- B<sub>2</sub>TaNbO<sub>8</sub> (I-4m2), -1% [110] uniaxial strain: PBEsol hole effective mass (harmonic mean over directions) 1.880 m_0
- Sr2FeWO6 (Fm-3m): PBEsol density of electronic states g(E) within roughly 0.2 eV on either side of the Fermi level 0.186 states/eV per atom, spin polarization P close to the Fermi level -99.99 %, largest local magnetic moment (spin contribution) 3.623 Bohr magnetons; vs expt.: Sr2FeWO6 (P21/c): ordered moment 3.86 μB (for Fe, 10 K, neutron powder diffraction)
- Nb<sub>4</sub>S<sub>5</sub>Se<sub>3</sub> (P3m1), ε<sub>biax</sub> = +2% in the (0001) plane: r²SCAN+D3(BJ) a-axis lattice constant 3.444 angstrom, unit-cell edge length c 24.70 angstrom, density 5.031 g/cm3, average nearest-neighbor distance 2.529 angstrom, minimum first-shell coordination distance d<sub>min</sub> of Nb 2.479 angstrom, longest center-to-vertex distance in the Nb coordination polyhedron 2.614 angstrom
- W<sub>4</sub>SSe<sub>7</sub> (P3m1), [11-20] axis strained by -3%, remaining dimensions unchanged: PBE+D3(BJ) (remark: doubtful) electron effective mass m* 0.45 m_0
- CaCdSn<sub>2</sub> (P4/mmm), ε<sub>biax</sub> = +2.4% in the (001) plane: PBE wavenumber of the lowest-lying optical phonon at the Brillouin zone centre (negative if imaginary) 37.30 cm^-1
- GeSi<sub>7</sub> (R3), ε<sub>biax</sub> = -3% in the (0001) plane: Tersoff (force field) strain energy per atom 17.07 meV/atom, half-trace of the in-plane stress tensor (compression negative) -4.967 GPa
- Pb<sub>3</sub>Se<sub>2</sub>Te (I4/mmm): PBEsol E<sub>f</sub> -0.5 eV/atom
- FeCoNi2 (Pmmm): rev-vdW-DF2 (remark: not the ground state; doubtful: it includes the strain energy of another functional's geometry) E<sub>f</sub> 0.1 eV/atom